DFT results

Compound & Space group & Theory & Result & lab value \\
\hline
SbI₃Cl₈ & P1̄ & r2SCAN+rVV10 & average volume per atom 31 Å^3/atom & volume = 31.29 Å³/atom (diffraction) \\
CaScTiPt₂ & I4̄m2 & r²SCAN & resistivity–mean free path product along the worst axis 17.3 ×10⁻¹⁶ Ω m² & - \\